* Ag4AuIn [Cmmm]: r²SCAN mean atomic volume 18.0 Å^3/atom
* SrMg2Ag2In [P-3m1]: r²SCAN mean atomic volume 24.2 Å^3/atom
* La6AsP2S3 [C2/m]: r2SCAN+rVV10 mean atomic volume 26.8 Å^3/atom
* MnCr2Te4 [Fdd2]: r²SCAN mean atomic volume 25.5 Å^3/atom
* Tl3TmY2Te6 [C2/m]: r2SCAN+rVV10 mean atomic volume 33.8 Å^3/atom
* Tl4AlF7 [C2/m]: r2SCAN+rVV10 mean atomic volume 18.1 Å^3/atom
* GdCr4Al8 [I4/mmm]: r²SCAN mean atomic volume 16.3 Å^3/atom
* NpTeCl9 [P-1]: r2SCAN+rVV10 mean atomic volume 28.8 Å^3/atom
* ScCo4In [F-43m]: r²SCAN mean atomic volume 13.9 Å^3/atom
* Na2LuWO4(PO4) [Ibca]: r²SCAN mean atomic volume 14.0 Å^3/atom
* HgCd4Se5 [R3m]: r2SCAN+rVV10 mean atomic volume 28.5 Å^3/atom
* Cs2GdTbTe4 [P-3m1]: r2SCAN+rVV10 mean atomic volume 39.2 Å^3/atom
* La3Mg2Ag3In [Amm2]: r²SCAN mean atomic volume 26.1 Å^3/atom
* Zr2Zn16In [R3m]: r²SCAN mean atomic volume 15.2 Å^3/atom
* Rh3PdSi2 [Pmc21]: r²SCAN mean atomic volume 13.5 Å^3/atom
* Ba6NiIn2 [P21/c]: r²SCAN mean atomic volume 46.5 Å^3/atom
* Bi6Cr2O15 [Ccc2]: r²SCAN mean atomic volume 16.0 Å^3/atom
* Nd3EuO4Cl4 [Pmm2]: r²SCAN mean atomic volume 18.4 Å^3/atom
* Mn2AsTe [P-6m2]: r²SCAN mean atomic volume 20.9 Å^3/atom
* Cr9FeB6 [I4/m]: r²SCAN mean atomic volume 9.1 Å^3/atom
* C32H26CoF6N2O6 [P-1]: r2SCAN+rVV10 mean atomic volume 9.8 Å^3/atom
* CaCo2P2 [P-3m1]: r²SCAN mean atomic volume 15.6 Å^3/atom
* Rb2GeCl2F4 [C2/m]: r²SCAN mean atomic volume 20.7 Å^3/atom
* Pu2Mo3Si4 [P21/c]: r²SCAN mean atomic volume 16.9 Å^3/atom
* EuMg2Bi2 [P-3m1]: r2SCAN+rVV10 mean atomic volume 30.8 Å^3/atom; vs lab value: volume 30.90 Å³/atom (173 K, diffraction)
* Sc12ZnAl3 [P4/mmm]: r²SCAN mean atomic volume 21.7 Å^3/atom
* Ru2Rh3Pt [Cmcm]: r²SCAN mean atomic volume 13.9 Å^3/atom
* ZrV2Fe9 [R-3m]: r²SCAN mean atomic volume 13.3 Å^3/atom
* RbPaSe2S [P4/mmm]: r2SCAN+rVV10 mean atomic volume 31.4 Å^3/atom
* AgNi2Te3 [P-3m1]: r²SCAN mean atomic volume 22.1 Å^3/atom
* Ni3Zn [Pm-3m]: r²SCAN mean atomic volume 11.0 Å^3/atom
* PbUCl6 [P-31c]: r2SCAN+U mean atomic volume 31.6 Å^3/atom